According to r2SCAN, Sr2LaBiO6 (P21/c) has a net magnetization of 0.00 μB/atom.

According to HSE06, marcasite-type ruthenium diphosphide has a calculated minimum direct band gap of 1.78 eV.

According to HSE06+D3, GaS (R-3m) has a mean atomic volume of 20.9 Å3/atom. When GaS (P63/mmc) is measured, the volume is 21.57 Å³/atom (diffraction).

According to Meep, on r2SCAN+rVV10 with the gap of HSE06, monoclinic barium orthotitanate has a metalens zone efficiency at 532 nm of 23 %.

At the r2SCAN+rVV10 level, CsAgTe3 (C2/c) shows a bulk modulus B of 18 GPa.

According to r2SCAN, Ni2PtGa (P4/mmm) has a mean atomic volume of 12.5 Å3/atom.

At the r2SCAN level, the (221) surface of KAu3Cd2 (Cmcm) (remark: perhaps lowered by a distortion) shows a surface formation energy of 0.57 J m⁻².

According to r2SCAN+U, Ca14CdZnO16 (Pmmm) has a frequency of the highest optical mode at q = 0 neglecting LO–TO splitting of 501 cm-1.